Simulation summary

PET-MAD-S 1.6 (machine-learned potential) gives In₄P₂BiSb (Cm) a bulk modulus B of 48 GPa.
DFT (PBE) predicts that ScSb (scandium antimonide) (Fm3̄m) (on the lattice of ScBi) has a bulk modulus B of 49 GPa. Experiment gives ScSb (Fm-3m) a bulk modulus of 58 GPa (powder, synchrotron X-ray diffraction under pressure).
PET-MAD-S 1.6 (machine-learned potential) gives Ti3Ta3Al2C4 (P-3m1) a bulk modulus B of 160 GPa.
PET-OMAD-S (machine-learned potential) gives Na₂Zn₃Te₄ (sodium zinc telluride) (P4̄3m) a bulk modulus B of 32 GPa.